According to HSE06+D3, a nanosheet of monoclinic SiTe$_{2}$ (silicon ditelluride) in P2$_{1}$/c (1 layer thick) has a calculated smallest direct gap of 2.239 eV.

At the r2SCAN+D3(BJ)-ATM+SOC level, Cd substituting for Hg in HgZn3S4 in P-43m (1 in 4) shows a substitution energy of -1.10 eV.

At the WC level, Co$_{\mathrm{In}}$ in rhombohedral AgInSe$_{2}$ (AISe) in R$\bar{3}$m (1/7 substitution) (remark: doubtful: it includes the strain energy of another functional's geometry) shows a substitution energy of 1.15 eV.

According to HSE06 hybrid DFT, Mn$_{\mathrm{Fe}}$ in trigonal Fe$_{2}$NbBa$_{3}$O$_{9}$ in P$\bar{3}$m1 (1/4 substitution) (remark: doubtful: it includes the strain energy of another functional's geometry) has a substitution energy of -1.35 eV.

According to r2SCAN meta-GGA, the tetragonal Y$_{4}$N$_{3}$ (100) surface in I4/mmm (film 7.3 angstroms in thickness) has a density of states within about 0.2 eV of the Fermi level of 0.429 states/eV per atom.

According to BEEF-vdW, O$_{\mathrm{i}}^{0}$ in triclinic NiLiSO$_{4}$F in P$\bar{1}$ (32-site supercell) (remark: doubtful) has a calculated widest gap near the Fermi level of 2.195 eV.

According to DFT (PBEsol), the tetragonal BaSe$_{2}$S (100) surface in P$\bar{4}$2$_{1}$m (film 3.5 angstroms in thickness) has an electron affinity of 3.46 eV.

According to HISS, the (100) surface of MnFe3PtNi3 in Imm2 (8.9 Å film) has a density of states within about 0.2 eV of the Fermi level of 0.206 states/eV per atom, a spin polarisation near the Fermi level of 3.96 % and a largest spin moment on one atom of 4.468 μB.

At the r2SCAN meta-GGA level, W$_{\mathrm{Sc}}$ in monoclinic InSc$_{2}$YN in P2/m (1/12 substitution) shows a substitution energy of 2.98 eV.

According to optB88-vdW, triclinic Sn$_{2}$TiZrS$_{4}$Se$_{4}$ in P$\bar{1}$ has a density of states within about 0.4 eV of the Fermi level of 0.322 states/eV per atom.

According to vdW-DF, the (110) surface of HgF2 in Fm-3m (15.7 Å film) has an electron affinity of 6.06 eV.

According to DFT (PBEsol), monoclinic Zr$_{3}$Si$_{2}$Ge in C2/c has a formation energy of -0.98 eV/atom.

According to r2SCAN meta-GGA, Ga$_{\mathrm{Si}}$ in monoclinic ordered Ge$_{0.75}$Si$_{0.25}$C in Pm (1/4 substitution) has a density of states within about 0.4 eV of the Fermi level of 0.234 states/eV per atom.

At the MS-B86bl level, a nanosheet of orthorhombic Cr$_{2}$Se$_{2}$ClI in Pmm2 (1 layer thick) (remark: doubtful) shows an ionization potential of 6.12 eV.

At the DFT-LDA level, the tetragonal Al$_{2}$Ir$_{3}$Mo (110) surface in P4/mmm (film 8.1 angstroms in thickness) shows a density of states within about 0.2 eV of the Fermi level of 0.713 states/eV per atom.

According to HSE06 hybrid DFT, Nb substituting for Te in TeO3 in P6322 (1 in 12) (remark: doubtful: the cells may be in different spin or electronic states, so their differences needn't come from the stated change) has a calculated widest gap near the Fermi level of 1.476 eV and a calculated gap between filled and empty levels of 0.304 eV. Measurements on undoped TeO3 (R-3c) find an optical gap of 3.1 eV (at an unstated temperature, by diffuse reflectance).